Computed values

compound	symmetry	system	functional	result	experimental value
FeB-type MnB	-	-	PBEsol	cell volume per atom 8.1 A^3/atom	volume = 8.58 Å³/atom (diffraction)
(010)-oriented As1 Pt2 Sn1 Sr1 surface	P2$_1$/m, #11	4.5 Å thick film	r²SCAN	mean density of states in a window of roughly ±0.2 eV centred on E$_F$ 0.362 states/eV per atom	-